Compound & Space group & Case & Functional & Remark & Highest zone-center phonon frequency [cm⁻¹] & experiment \\
\hline
B20 CoSi & P2$_1$3 & - & PET-MAD-S 1.6 (machine-learned potential) & without LO-TO splitting & 439 & highest zone-centre phonon = 423.4 cm⁻¹ (B20 cubic, single crystal, 40 K, inelastic neutron scattering) \\
WMoS$_4$ & - & 2D slab, isotropic in-plane strain of +1% & rev-vdW-DF2 & without LO-TO splitting & 449 & - \\
Y2InGaO6 & P-6m2 & - & MACE-MPA-0 (machine-learned potential) & without LO-TO splitting & 689 & - \\
TaMo2 & I4/mmm & - & PBEsol & without LO-TO splitting & 276 & - \\
trigonal ZrTe$_2$ & P-3m1 & (0001) biaxial strain, ε = +0.75% & optB88-vdW & without LO-TO splitting & 206 & - \\
4H-Ge & - & (0001) biaxial strain, ε = +1.2% & Tersoff (force field) & without LO-TO splitting & 326 & unstrained Ge (diamond, Fd-3m): highest zone-centre phonon = 300.7 cm⁻¹ (single crystal, 298 K, Raman scattering) \\
trigonal TiSi$_5$C$_6$ & P3m1 & - & PBE & without LO-TO splitting & 885 & - \\
HfPtS2Se2 & Pm & +4.5% shear strain between [010] and [100] & PET-OMat-S+D3(BJ) (machine-learned potential) & without LO-TO splitting & 328 & - \\
TiSiO4 & Cmmm & - & r2SCAN+D3(BJ) & without LO-TO splitting & 884 & - \\
hcp La & P6$_3$/mmc & - & MACE-MPA-0 (machine-learned potential) & without LO-TO splitting & 61 & - \\
tetragonal Sc$_4$AlN$_5$ & I4/mmm & - & SevenNet-l3i5+D3(BJ) (machine-learned potential) & without LO-TO splitting & 744 & - \\
Ag3In & P-3m1 & +2.4% biaxial strain in the (0001) plane & r²SCAN & without LO-TO splitting & 158 & - \\